Calculated properties

Task: estimate the DFT (r2SCAN) result for tetragonal GaLiS2 (space group P-4m2, No. 115).
Answer: volume 19.7 Å³ per atom
When GaLiS2 (Pna21) is measured, the volume is 19.90 Å³/atom (diffraction).

Task: estimate the DFT (LDA) result for tetragonal RhSc2Mg (space group P4/mmm, No. 123) (remark: without LO-TO splitting).
Answer: highest zone-center phonon 252 cm⁻¹

Q: What does DFT-PBEsol give for tetragonal Mn5WZr4 (space group P4/mmm, No. 123)?
A: The magnetic moment is 0.15 μB per atom.

Task: estimate the SCAN+rVV10 result for cubic perovskite TaAgO3.
Answer: hole mass (harmonic mean over directions) 1.599 m_e

Task: estimate the DFT-PBEsol result for tetragonal Nb2Si3C5 (space group I-4m2, No. 119) ((001) plane strained biaxially by -1.2%).
Answer: density of states within about 0.2 eV of the Fermi level 0.259 states/eV per atom, energy relative to the unstrained cell 3.675 meV/atom and mean in-plane stress, positive in tension -4.118 GPa

Q: What does LAK give for cassiterite (SnO2)?
A: The formation energy is -2.04 eV per atom.
When SnO2 (P42/mnm) is measured, the formation enthalpy is -138.8 kcal/mol, or -2.006 eV/atom (rutile).

Q: What does HSE06+D3 give for monoclinic TlLiBr2Cl2 (space group Cm, No. 8)?
A: The computed smallest direct gap is 2.661 eV and the hole mass (harmonic mean over directions) is 0.977 m_e.

Task: estimate the MACE-MPA-0 (machine-learned potential) result for HfV3SiC2 (space group Cmcm).
Answer: shear modulus (Hill average) 90.59 GPa, Young's modulus (Hill average) 238.3 GPa, Poisson's ratio (Hill average) 0.315, longitudinal speed of sound in a polycrystal 6.650 km/s, transverse speed of sound in a polycrystal 3.455 km/s and elastic Debye temperature 503.0 K

Q: What does HSE03 give for trigonal Cu2Pt4Se3S3 (space group P3m1, No. 156) (remark: doubtful)?
A: The computed smallest direct gap is 0.685 eV.

Q: What does rev-vdW-DF2 give for trigonal Bi3ScSb2Te9 (space group P3m1, No. 156)?
A: The computed smallest direct gap is 0.309 eV.

Task: estimate the DD-RSH-CAM result for tetragonal MgRb2Br2Cl2 (space group I4/mmm, No. 139).
Answer: computed band gap 7.50 eV

Task: estimate the MACE-MPA-0 (machine-learned potential) result for cubic InRhFeZr (space group F-43m, No. 216).
Answer: volume 16.8 Å³ per atom

Q: What does r²SCAN+D3(BJ) give for triclinic C10H12O8 (space group P-1, No. 2) (remark: doubtful)?
A: The hole mass (harmonic mean over directions) is 5.566 m_e.

Task: estimate the TASK result for monoclinic Mg2SiGeO6 (space group C2/m, No. 12).
Answer: computed smallest direct gap 5.724 eV

Q: What does DFT-PBEsol give for NbGa2O4 (space group Imma)?
A: The density of states within about 0.4 eV of the Fermi level is 0.499 states/eV per atom.

Q: What does vdW-DF-cx give for monoclinic Hg3MgTeSe3 (space group Cm, No. 8) (remark: doubtful: it includes the strain energy of another functional's geometry)?
A: The formation energy is -0.44 eV per atom.

Task: estimate the DFT (r2SCAN) result for Rb2TeSeS4 (space group P1) (-2.4% uniaxial strain along [001]).
Answer: volume 31.5 Å³ per atom

Q: What does hybrid DFT (HSE06) give for Hf3SiO8 (space group I-42m)?
A: The volume is 10.5 Å³ per atom.

Q: What does DFT (r2SCAN) give for trigonal Zn2BaP2 (space group P-3m1, No. 164)?
A: The formation energy is -0.79 eV per atom.

Q: What does DD-r²SCANH give for monoclinic CdI3 (space group C2, No. 5) ((100) plane strained biaxially by +0.8%)?
A: The computed band gap is 3.48 eV.

Task: estimate the DFT-PBEsol result for orthorhombic CdNa2Br4 (space group Cmmm, No. 65) (uniaxial strain ε = -2.25% along [001]) (remark: doubtful).
Answer: hole mass (harmonic mean over directions) 1.478 m_e

Task: estimate the MACE-MPA-0 (machine-learned potential) result for Ba3CaGe2O8 (space group P-3m1).
Answer: lowest optical phonon at the zone centre (negative if imaginary) -79.97 cm⁻¹

Q: What does PET-OMat-S (machine-learned potential) give for hexagonal CuZr2As2 (space group P6_3/mmc, No. 194)?
A: The formation energy is -0.79 eV per atom.

Q: What does hybrid DFT (HSE06) give for orthorhombic Ni2Fe2Mn3 (space group Imm2, No. 44)?
A: The density of states within about 0.2 eV of the Fermi level is 0.280 states/eV per atom, the spin polarisation near the Fermi level is -26.12 % and the largest spin moment on one atom is 3.753 μB.